Computed values

According to r2SCAN, CuNdGe (space group I4_1md, #109) has a volume of 20.9 Å^3/atom.
At the r2SCAN+rVV10 level, InBiS3 (space group P321, #150) shows a volume of 25.2 Å^3/atom.
According to r2SCAN+rVV10, TcZnO3F3 (space group Pmn2_1, #31) has a volume of 14.3 Å^3/atom.
According to r2SCAN, alpha-NaFeO2-type HfSrN2 (space group R-3m, #166) has a volume of 14.2 Å^3/atom.
According to r2SCAN, tetragonal MgSr2TeO6 has a volume of 12.4 Å^3/atom.
According to r2SCAN, Zn5Pt8Mg12 (space group R3m, #160) has a volume of 17.0 Å^3/atom.
At the r2SCAN+rVV10 level, TlMo3Re3Te6Se2 (space group R3) shows a volume of 24.4 Å^3/atom.
According to r2SCAN, Co2Ge3 (space group P-3m1, #164) has a volume of 13.6 Å^3/atom.
According to r2SCAN, Ag23HgAs7O32S (space group C2, #5) has a volume of 14.7 Å^3/atom.
According to r2SCAN, Zn4B6O13 (space group I-43m) has a volume of 9.0 Å^3/atom. Experimentally, Zn4B6O13 (I-43m) has a volume of 9.08 Å³/atom (240 K, diffraction).
At the r2SCAN+D4 level, AgTe5 (space group Cmcm, #63) shows a volume of 29.5 Å^3/atom.
At the r2SCAN level, K2CdOsO6 (space group Fm-3m) shows a volume of 13.9 Å^3/atom.
At the r2SCAN level, PbGeWO5 (space group C2/m, #12) shows a volume of 17.6 Å^3/atom.
At the r2SCAN+D4 level, Y4Lu6Te15 (space group C2/m, #12) shows a volume of 33.9 Å^3/atom.
According to r2SCAN, MoBa2O4 (space group I4/mmm, #139) has a volume of 15.7 Å^3/atom.
According to r2SCAN, Hf9Si8N16 (space group P-62m, #189) has a volume of 12.5 Å^3/atom.